Calculated properties

At the r²SCAN+rVV10 level, rhombohedral WB₂S₄ (R3̄m, no. 166) shows a shear elastic modulus of 46 GPa and an E of 110 GPa.
According to r2SCAN meta-GGA, hexagonal V₃MoC₄ (P6₃/mmc, no. 194) has a shear elastic modulus of 216 GPa and an E of 530 GPa.
According to r2SCAN meta-GGA, tetragonal ZrGeAs (P4/nmm, no. 129) has a shear elastic modulus of 66 GPa and an E of 166 GPa.
In the lab, Ti5Si3 (P63/mcm) shows a shear modulus of 96 GPa (single crystal, Hill average of elastic constants measured by resonance) and a Young's modulus of 235 GPa (polycrystal, nanoindentation at 50 mN). According to GGA-PBEsol, tetragonal Ti₅Si₃ (I4/mcm, no. 140) has a shear elastic modulus of 80 GPa and an E of 204 GPa.
At the GGA-PBEsol level, hexagonal ScO (P6₃/mmc, no. 194) shows a shear elastic modulus of 128 GPa and an E of 312 GPa.
At the r²SCAN+U level, hexagonal NaCu₃Hf₂O₆ (P6₃/mcm, no. 193) shows a shear elastic modulus of 37 GPa and an E of 99 GPa.
At the r2SCAN meta-GGA level, monoclinic MgSi₄N₆ (P2₁/m, no. 11) shows a shear elastic modulus of 60.2 GPa and an E of 148 GPa.
According to r²SCAN+rVV10, rhombohedral Pd₂HfS₆ (R3̄m, no. 166) has a shear elastic modulus of 23 GPa and an E of 59 GPa.
According to r2SCAN meta-GGA, Rh3SbS6 (R3) has a shear elastic modulus of 44 GPa and an E of 117 GPa.
According to r²SCAN+rVV10, orthorhombic ZnSnO₂ (Pnnm, no. 58) has a shear elastic modulus of 23 GPa and an E of 58 GPa.
According to r²SCAN+rVV10, tetragonal YBiO₃ (P4/nmm, no. 129) has a shear elastic modulus of 43 GPa and an E of 106 GPa.
According to r2SCAN meta-GGA, rhombohedral SrCaOs₆Pt₂Sb₂₄ (R3̄, no. 148) has a shear elastic modulus of 67 GPa and an E of 166 GPa.